Simulation summary

Calculations on Ti2Ru2NiCuAl2 (space group P-4m2, No. 115) with PBEsol yield a bulk modulus of 194 GPa.

Calculations on ordered Ba0.5Sr0.5Mg2 (space group F-43m, No. 216) with r²SCAN+D3(BJ) yield a density of states within about 0.2 eV of the Fermi level of 0.847 states/eV per atom.

Calculations on Hf2SnS2Se4 (space group P3m1, No. 156) (uniaxial [11-20] strain of -2%) with r²SCAN+D3(BJ) yield an energy relative to the unstrained cell of 3.914 meV/atom and a uniaxial stress, positive in tension of -2.597 GPa.

With HSE06, we obtain for LiTlTiF6 (space group P312, No. 149) a computed smallest direct gap of 5.345 eV.

With PBEsol, we obtain for Cu2HgZrSe2Te2 (space group Fmm2, No. 42) (remark: without LO-TO splitting) a highest zone-center phonon frequency of 258 cm-1.

With evGW@r²SCAN, we obtain for GaAsSiSe (space group P3m1, No. 156) a computed smallest direct gap of 2.267 eV.

With PBEsol, we obtain for Hf2RuZn (space group P4/mmm, No. 123) a volume of 17 Å³/atom.

With HSE06, we obtain for FrLi3S2 (space group P-3m1, No. 164) ((10-10) biaxial strain, ε = -1%) a computed band gap of 3.5 eV.

With HSE06, we obtain for PdP2O6 (space group Pmna, No. 53) (uniaxial [100] strain of +3%) a computed smallest direct gap of 3.944 eV, an energy relative to the unstrained cell of 4.778 meV/atom and a uniaxial stress, positive in tension of 3.735 GPa.

Calculations on In2O3 (space group C2/m) with PBEsol (remark: doubtful) yield a mean electronic relative permittivity of 5.259 and a long-wavelength refractive index (mean over directions) of 2.293. In the lab, In2O3 (Ia-3) shows an electronic permittivity of 4.08 (single crystal) and a refractive index of 1.95 (at 1250 nm).

With SevenNet-0 (machine-learned potential), we obtain for Ru2NiPdP2 (space group P-4m2, No. 115) a volume of 14 Å³/atom.

With optB88-vdW, we obtain for Hf2NbTiN4 (space group Pmm2, No. 25) a density of states within about 0.2 eV of the Fermi level of 0.358 states/eV per atom.

Calculations on half-Heusler NaCdAs with PET-MAD-S 1.6 (machine-learned potential) yield a shear modulus (Hill average) of 26.35 GPa, a Young's modulus (Hill average) of 65.96 GPa, an elastic constant C11 of 81.24 GPa, an elastic constant C12 of 25.81 GPa, an elastic constant C44 of 25.47 GPa and a Poisson's ratio (Hill average) of 0.252.

Calculations on ZrSn2S2Se4 (space group P3m1, No. 156) with r2SCAN yield a mean electron effective mass of 0.49 m_e.

Calculations on NbIrTiAl (space group F-43m, No. 216) with r2SCAN (remark: not the ground state) yield a volume of 16 Å³/atom.

With rVV10, we obtain for C6Br4O6Ru2 (space group C2/m, No. 12) (at p = 0.5 GPa) a computed smallest direct gap of 2.067 eV.

With PBEsol, we obtain for Na2WO4 (sodium tungstate) (space group I-42m, No. 121) a volume of 19 Å³/atom. As measured, Na2WO4 (Fd-3m) has a volume of 13.59 Å³/atom (298 K, diffraction).

Calculations on InGa2AlO6 (space group P1, No. 1) with r2SCAN yield a highest zone-centre vibration of the computed cell of 767.2 cm⁻¹ and an energy of mixing from In3AlO6 and Ga3AlO6 in the R-3 structure of 26.39 meV/atom.

Calculations on Zr5SiN8 (space group R-3m) with PBEsol yield a bulk modulus of 213 GPa.

Calculations on BGaAl3As5 (space group Imm2, No. 44) with r2SCAN yield a hole mass (harmonic mean over directions) of 0.236 m_e.

With HSE06, we obtain for NiSc2SiO6 (space group R-3, No. 148) a formation energy of -2.9 eV/atom.

With PBEsol, we obtain for In2P2S2Te5Se (space group P1, No. 1) (+1% [010] uniaxial strain, lateral dimensions fixed) (remark: doubtful) a static dielectric constant of 19.

Calculations on ordered GaSe0.5S0.5 (space group R3m, No. 160) ((0001) biaxial strain, ε = -1%) with HSE06+D3(BJ) yield a computed smallest direct gap of 2.514 eV.

With HSE12, we obtain for Cu2CoGeSe4 (space group I-42m) a largest spin moment on one atom of 2.576 μB.

Calculations on TaZrN2 (space group Pmc21) with PET-OMAD-S (machine-learned potential) yield a shear modulus (Hill average) of 57.16 GPa, a Young's modulus (Hill average) of 157.0 GPa, a Poisson's ratio (Hill average) of 0.374, a longitudinal speed of sound in a polycrystal of 5.621 km/s, a transverse speed of sound in a polycrystal of 2.524 km/s and an elastic Debye temperature of 352.6 K.

With HSE06+D3(BJ), we obtain for BaS2O6 (space group R3) a volume of 19 Å³/atom.

Calculations on PbNbO3 (space group Pm-3m, No. 221) with PBEsol yield a bulk modulus of 196 GPa.

Calculations on YBiO3 (space group R3c, No. 161) with PBEsol yield a static dielectric constant of 43.

Calculations on NiAuIn4 (space group P4/mmm, No. 123) with PET-OMat-S (machine-learned potential) yield a shear modulus (Hill average) of 26.81 GPa, a Young's modulus (Hill average) of 69.99 GPa, an elastic constant C11 of 95.03 GPa, an elastic constant C12 of 39.90 GPa, an elastic constant C13 of 44.71 GPa and an elastic constant C33 of 90.07 GPa.

Calculations on Be2Ge2BiSb3 (space group C2) (on the lattice of Be2Si2BiSb3) with SCAN yield a density of states within about 0.2 eV of the Fermi level of 0.024 states/eV per atom.

With r2SCAN, we obtain for W2TiC3 (space group Cm) a phonon-limited resistivity at 300 K of 83 μΩ cm.

With r2SCAN, we obtain for Cs2LuAgBr6 (space group Fm-3m, No. 225) a volume of 35 Å³/atom.